As₂CaPd₂ in I4/mmm, #139, (100) slab, 8.6 Å thick layer by r2SCAN meta-GGA -> surface energy 0.9 J/m2
petříčekite (CuSe₂) by DFT (PBE) -> lattice constant a 5.063 Å, lattice constant b 6.230 Å, lattice constant c 3.820 Å, density 6.105 g/cm³, mean distance to the nearest neighbour 2.442 Å, shortest distance between two atoms 2.372 Å; vs experimental value: a = 5.103, b = 6.292, c = 3.812 Å (diffraction, on the paper's own axes)
1T-Se₂Ti, 2D form, 2L by PBE+D3(BJ) -> cleavage energy 0.6 J/m2
BiBr₂Cl₂Li in Cmmm, #65, 2D form, 1-layer by PBE0@PBE -> ionization energy 7.7 eV
Cr₃Se₄ in C2/m, #12, (001) slab, 11.2 Å thick layer by DFT (PBEsol) -> net moment 1.4 μB/atom
Pt3Zn3Al2 in Pm, Sn substituting for Al (12-fold site), 1 in 8 by DFT (PBEsol) -> density of states within about 0.4 eV of the Fermi level 0.295 states/eV per atom
CoFeNi in Imm2, #44 by DFT-LDA -> volume 10 Å³/atom
PbSn₃Te₄ in Pm-3m, #221, V_Te⁰ (next to 2 Pb and 4 Sn), 32 atoms per supercell by r2SCAN meta-GGA -> mean outward shift of the defect site's first shell of neighbours -0.106 Å, largest shift of a host atom 0.262 Å